Calculated properties

Q: What does HSE06@PBE give for a neutral O interstitial in S (P3121) (24-atom cell)?
A: The theoretical largest energy gap near the Fermi level is 2.917 eV and the theoretical E$_{LUMO}$ − E$_{HOMO}$ is 2.917 eV.
In the lab, undoped S (orthorhombic, Fddd) shows a band gap of 2.6 eV.

Q: What does AM05 give for As$_\text{Ge}$ (site 2 of 2) in monoclinic GeSi$_{6}$ (Cm) (1 in 6)?
A: The theoretical largest energy gap near the Fermi level is 0.374 eV and the theoretical E$_{LUMO}$ − E$_{HOMO}$ is 0.000 eV.

Q: What does HSE06@PBE give for C$_\text{N}$ (site 3 of 4) in monoclinic Si$_{2}$GeN$_{4}$ (P2$_{1}$/m) (1 in 16)?
A: The theoretical largest energy gap near the Fermi level is 2.593 eV, the theoretical E$_{LUMO}$ − E$_{HOMO}$ is 1.976 eV, the total magnetic moment per cell is 1 μB and the largest single-site spin moment (m$_{max}$) is 0.238 μB.

Q: What does PBEsol give for rhombohedral In$_{4}$AlP$_{5}$ (R3m)?
A: The theoretical largest energy gap near the Fermi level is 0.893 eV and the theoretical E$_{LUMO}$ − E$_{HOMO}$ is 0.893 eV.
Experiment gives Al0.2In0.8P (P63mc) a band gap of 1.8 eV (nanostructure, 300 K, broad cathodoluminescence peak assigned to the shell).

Task: estimate the PBEsol result for a neutral N vacancy (site 4 of 4) in Ge2SiN4 (Cc) (28-atom cell) (remark: doubtful: the cell isn't fully relaxed).
Answer: theoretical largest energy gap near the Fermi level 0.766 eV and theoretical E$_{LUMO}$ − E$_{HOMO}$ 0.000 eV

Task: estimate the HSE06@PBE result for orthorhombic MgF$_{2}$ (Imma).
Answer: theoretical largest energy gap near the Fermi level 8.560 eV and theoretical E$_{LUMO}$ − E$_{HOMO}$ 8.560 eV
When MgF2 (P42/mnm) is measured, the band gap is 12.2 eV.

Task: estimate the LAK result for cubic Al$_{3}$GaN$_{4}$ (Pm-3m).
Answer: theoretical largest energy gap near the Fermi level 2.921 eV and theoretical E$_{LUMO}$ − E$_{HOMO}$ 2.921 eV
In the lab, Al0.75Ga0.25N (alloy, wurtzite, P63mc) shows a band gap of 5.25 eV (film, 300 K, deep-UV photoluminescence).

Task: estimate the HSE06 result for Bi$_\text{Ba}^{0}$ (site 2 of 2) in orthorhombic Ba$_{2}$BiSbO$_{4}$Cl$_{2}$ (Amm2) (30-atom cell).
Answer: theoretical largest energy gap near the Fermi level 2.634 eV, theoretical E$_{LUMO}$ − E$_{HOMO}$ 0.942 eV, total magnetic moment per cell 1 μB and largest single-site spin moment (m$_{max}$) 0.435 μB

Q: What does HSE06 give for Zn substituting for B in RbBF4 (Cmcm) (1 in 6)?
A: The theoretical largest energy gap near the Fermi level is 6.469 eV, the theoretical E$_{LUMO}$ − E$_{HOMO}$ is 2.455 eV, the total magnetic moment per cell is 1 μB and the largest single-site spin moment (m$_{max}$) is 0.279 μB.

Task: estimate the PBE0@PBE result for V$_\text{S}^{0}$ in CsGaS$_{2}$-mC16 (C2/c) (32-atom cell).
Answer: theoretical largest energy gap near the Fermi level 3.737 eV and theoretical E$_{LUMO}$ − E$_{HOMO}$ 3.737 eV

Q: What does HSE06@PBE give for a neutral O vacancy (next to 3 Mg and 1 Zn) in MgCaZnO3 (P3m1) (24-atom cell)?
A: The theoretical largest energy gap near the Fermi level is 1.983 eV and the theoretical E$_{LUMO}$ − E$_{HOMO}$ is 1.983 eV.

Task: estimate the HSE06@PBE result for orthorhombic BeZn$_{2}$S$_{2}$Te (Imm2).
Answer: theoretical largest energy gap near the Fermi level 2.090 eV and theoretical E$_{LUMO}$ − E$_{HOMO}$ 2.090 eV

Q: What does PBE give for C substituting for N (site 2 of 4) in alpha-Si3N4 (P31c) (1 in 16)?
A: The theoretical largest energy gap near the Fermi level is 2.977 eV and the theoretical E$_{LUMO}$ − E$_{HOMO}$ is 0.000 eV.
Experimentally, undoped Si3N4 (P31c) has an optical gap of 5.6 eV (powder, diffuse reflectance edge).

Q: What does HSE06 give for hexagonal Cs$_{3}$CuO (P6$_{3}$/mmc)?
A: The theoretical largest energy gap near the Fermi level is 2.380 eV and the theoretical E$_{LUMO}$ − E$_{HOMO}$ is 2.380 eV.

Task: estimate the HSE06@PBE result for sillimanite (Al$_{2}$SiO$_{5}$) (Pnma).
Answer: theoretical largest energy gap near the Fermi level 7.084 eV and theoretical E$_{LUMO}$ − E$_{HOMO}$ 7.084 eV
As measured, it has a band gap of 9.1 eV (single crystal, XPS valence edge plus core-level electron energy loss onset).

Task: estimate the revPBE+D3(BJ) result for H$_\text{i}^{0}$ in monoclinic SiGe$_{5}$N$_{8}$ (Pm) (28-atom cell).
Answer: theoretical largest energy gap near the Fermi level 2.500 eV and theoretical E$_{LUMO}$ − E$_{HOMO}$ 0.000 eV

Q: What does optB88-vdW give for trigonal Hf$_{2}$ZrS$_{3}$Se$_{3}$ (P3m1)?
A: The theoretical largest energy gap near the Fermi level is 0.639 eV and the theoretical E$_{LUMO}$ − E$_{HOMO}$ is 0.639 eV.

Q: What does HSE06 give for O$_\text{i}^{0}$ in rhombohedral MgCdS$_{2}$ (R-3m) (28-atom cell)?
A: The theoretical largest energy gap near the Fermi level is 2.536 eV and the theoretical E$_{LUMO}$ − E$_{HOMO}$ is 2.536 eV.

Task: estimate the PBE0@PBE result for V$_\text{S}^{0}$ (next to 4 Cd) in trigonal Cd$_{5}$HgS$_{2}$Se$_{4}$ (P3m1) (36-atom cell).
Answer: theoretical largest energy gap near the Fermi level 1.446 eV and theoretical E$_{LUMO}$ − E$_{HOMO}$ 1.446 eV

Task: estimate the r2SCAN0 result for S$_\text{i}^{0}$ in monoclinic MgCd$_{2}$ZnS$_{4}$ (Pm) (under -1.2% of biaxial strain in the (001) plane ({10-10} on the underlying hexagonal axes), 32-atom cell).
Answer: theoretical largest energy gap near the Fermi level 3.859 eV and theoretical E$_{LUMO}$ − E$_{HOMO}$ 3.859 eV

Q: What does PBEsol give for F$_\text{O}$ in α-quartz SiO$_{2}$ (P3$_{2}$21) (5.56% F)?
A: The theoretical largest energy gap near the Fermi level is 3.247 eV and the theoretical E$_{LUMO}$ − E$_{HOMO}$ is 0.000 eV.
When undoped SiO2 (quartz, P3121) is measured, the band gap is 9.0 eV (approximate).

Task: estimate the r²SCAN result for Ba2BiTaO6 (R-3).
Answer: theoretical largest energy gap near the Fermi level 2.933 eV and theoretical E$_{LUMO}$ − E$_{HOMO}$ 2.933 eV
Measurements on Ba2BiTaO6 (R-3) find a band gap of 3.2 eV (film, 40 nm, optical absorption).

Task: estimate the PBEsol result for SrPbTi2O6 (Pmm2).
Answer: theoretical largest energy gap near the Fermi level 2.080 eV and theoretical E$_{LUMO}$ − E$_{HOMO}$ 2.080 eV
As measured, Pb0.5Sr0.5TiO3 (alloy) has an optical gap of 3.55 eV (film).

Task: estimate the GFN1-xTB (tight binding) result for Ta substituting for Mo in WMoS4 (R3m) (1 in 4).
Answer: theoretical largest energy gap near the Fermi level 1.417 eV and theoretical E$_{LUMO}$ − E$_{HOMO}$ 0.000 eV
Measurements on Mo0.5W0.5S2 (R3m) find a band gap of 2.2 eV (nanostructure, 1 layer, 295 K, scanning tunnelling spectroscopy).

Q: What does AM05 give for H$_\text{i}^{0}$ in orthorhombic Ge$_{3}$Si$_{3}$N$_{8}$ (Imm2) (28-atom cell)?
A: The theoretical largest energy gap near the Fermi level is 1.846 eV and the theoretical E$_{LUMO}$ − E$_{HOMO}$ is 0.000 eV.

Task: estimate the PBEsol result for Ti$_\text{In}$ (next to 2 As and 2 Sb) in orthorhombic In$_{2}$Al$_{2}$AsSb$_{3}$ (Pmm2) (1 in 8).
Answer: theoretical largest energy gap near the Fermi level 0.337 eV and theoretical E$_{LUMO}$ − E$_{HOMO}$ 0.000 eV

Task: estimate the PBE0 result for rutile (TiO$_{2}$).
Answer: theoretical largest energy gap near the Fermi level 4.056 eV and theoretical E$_{LUMO}$ − E$_{HOMO}$ 4.056 eV
As measured, it has a band gap of 3.02 eV (rutile).

Task: estimate the r2SCAN+D4 result for V$_\text{Sb}^{0}$ (site 2 of 2) in monoclinic NaSb (P2$_{1}$/c) (32-atom cell).
Answer: theoretical largest energy gap near the Fermi level 0.548 eV and theoretical E$_{LUMO}$ − E$_{HOMO}$ 0.000 eV
As measured, undoped NaSb (P21/c) has a band gap of 0.82 eV.

Q: What does HSE06@PBE give for V$_\text{Se}^{0}$ (site 2 of 2) in hexagonal WSeS (P-6m2) (36-atom cell)?
A: The theoretical largest energy gap near the Fermi level is 0.829 eV and the theoretical E$_{LUMO}$ − E$_{HOMO}$ is 0.829 eV.
In experiments on WSeS (P3m1), the optical gap is 1.9 eV (film, 1 layer, 0 K, photoluminescence).

Q: What does vdW-DF-cx give for Cu$_\text{i}^{0}$ in trigonal Tl$_{4}$GeSnF$_{12}$ (P-3m1) (36-atom cell)?
A: The theoretical largest energy gap near the Fermi level is 2.041 eV and the theoretical E$_{LUMO}$ − E$_{HOMO}$ is 0.000 eV.

Task: estimate the PBE result for Ga4PAs3 (Amm2).
Answer: theoretical largest energy gap near the Fermi level 0.828 eV and theoretical E$_{LUMO}$ − E$_{HOMO}$ 0.828 eV
Experiment gives Ga4PAs3 (alloy, F-43m) a band gap of 1.72 eV (film, photoluminescence).

Q: What does rev-vdW-DF2+U give for rhombohedral K$_{5}$CuSb$_{2}$ (R-3m) (under +1.2% of biaxial strain in the (0001) plane (on the ordered crystal's own axes))?
A: The theoretical largest energy gap near the Fermi level is 0.796 eV and the theoretical E$_{LUMO}$ − E$_{HOMO}$ is 0.796 eV.